Q: What does r2SCANh give for Li₈TiTc₁₂N₂₄ (space group #3)?
A: The formation energy is -0.49 eV/atom.

Task: estimate the HSE06 result for Al₆WO₁₂ (space group #148).
Answer: formation energy -2.90 eV/atom

Task: estimate the r²SCAN result for Mg₃FeInN₄ (space group #33).
Answer: density 4.28 g/cm³, energy above competing phases 21 meV/atom and cohesive energy 4.04 eV/atom

Q: What does r2SCAN+rVV10 give for HfTi2Nb6WSe16 (space group P-6m2)?
A: The volume is 20.8 Å³/atom.

Q: What does r2SCAN+U give for V₄(BO₄)(PO₄) (space group #216)?
A: The shear modulus is 126 GPa and the Young's modulus is 315 GPa.

As measured, SrC2 (tetragonal, I4/mmm) has a formation enthalpy of -84.5 kJ/mol (298 K).
Q: What does r²SCAN give for SrC₂ (space group #53)?
A: The formation energy is 0.04 eV/atom.

Task: estimate the r²SCAN result for Y₄Sc₅Zr₂Rh₉B₁₆ (space group #191).
Answer: volume 12.7 Å³/atom

Task: estimate the r2SCAN+U result for Fr₂BiCu₃F₁₁ (space group #6) (remark: the magnetic order is undecided).
Answer: largest atomic moment 0.80 μB, magnetisation 0.00 T and lead of parallel spins over the best other order -14 meV per magnetic atom

Q: What does r²SCAN give for the (010) surface of Na2MgMn2P2F2 (space group Cmce)?
A: The ionization energy is 3.84 eV.

Task: estimate the r²SCAN result for CoPdGa (space group Pnma).
Answer: volume 13.5 Å³/atom

Q: What does r2SCAN+rVV10 give for SnN₂O₆ (space group #4)?
A: The density is 3.60 g/cm³, the energy above competing phases is 47 meV/atom and the cohesive energy is 4.11 eV/atom.

Q: What does r²SCAN give for the (1 1 0) facet of RbNiO₂ (space group #122)?
A: The ionization energy is 4.28 eV.

When Fe2O(PO4) (I41/amd) is measured, the volume is 11.08 Å³/atom (293 K, diffraction).
Task: estimate the r2SCAN+U result for beta-Fe2O(PO4) (space group I41/amd).
Answer: volume 11.2 Å³/atom

Task: estimate the r²SCAN result for the (0 1 0) facet of TlCu₃Ti₂Te₅ (space group #63).
Answer: work function 4.17 eV

Task: estimate the r2SCAN+rVV10 result for LaGa2P3 (space group P3m1).
Answer: volume 22.6 Å³/atom

Q: What does r2SCAN+rVV10 give for Sc₃BSe₆ (space group #1)?
A: The volume is 23.1 Å³/atom.

Task: estimate the r²SCAN result for PdPt₂Au (space group #123).
Answer: volume 15.7 Å³/atom

Task: estimate the r²SCAN result for MoGa₂Si (space group #15).
Answer: density 6.26 g/cm³, energy above competing phases 123 meV/atom, cohesive energy 4.16 eV/atom and states at Fermi level 0.26 per eV per atom

Q: What does r²SCAN give for CaBi₂ZrS₆ (space group #166)?
A: The density is 4.81 g/cm³, the energy above competing phases is 137 meV/atom and the cohesive energy is 4.12 eV/atom.

Q: What does r²SCAN give for La₂SiO₄ (space group #4)?
A: The volume is 16.1 Å³/atom.

Task: estimate the r2SCAN+U result for CrVO₄ (space group #35).
Answer: net magnetic moment 0.00 μB/atom

Task: estimate the r2SCAN+rVV10 result for the (1 0 0) facet of GaSe (space group #205) (remark: perhaps lowered by a distortion).
Answer: surface energy 0.32 J/m2

Task: estimate the GGA-PBEsol result for SmPt₃Al₉ (space group #155).
Answer: density 7.13 g/cm³, energy above competing phases 4 meV/atom and states at Fermi level 0.15 per eV per atom

Q: What does r2SCAN+rVV10 give for In₄As₂S₃ (space group #1)?
A: The density is 4.86 g/cm³, the energy above competing phases is 39 meV/atom and the cohesive energy is 3.43 eV/atom.